Crystal; Space group; Case; lab value; Theory; V/N [Å³ per atom]
fcc Ir; Fm-3m; -; volume 14.15 Å³/atom (diffraction); optB88-vdW; 14.6
CaAl2Sb2; R-3m; -; -; PET-OMAD-S (machine-learned potential); 27.8
TiMoS2Te2; P-6m2; -; -; vdW-DF-cx; 21.4
SnCd6Se5Te2; R3m; -; -; DFT-PBEsol; 30.8
Ta4InGa; C2/m; +2% biaxial strain in the (001) plane; -; DFT-PBEsol; 18.0
VPt2SSe5; P3m1; spins alternating (0001) planes; -; rVV10; 21.3
C4H9NO2Se; P-1; -; -; HSE06+D3; 9.0
W8Pt; I4/mmm; at 12 GPa; -; PET-OMat-S (machine-learned potential); 15.5
AsOF; Cc; at 2 GPa; -; r²SCAN+D3(BJ); 14.6
SnSc2Se2Te2; Imm2; -; -; DFT-r2SCAN; 28.4
Ag3Cl5; C2/m; +2% uniaxial strain along [010]; -; PET-OMat-S (machine-learned potential); 27.4
Pb2AlNbO6; Fm-3m; -; -; PET-OMat-S (machine-learned potential); 12.5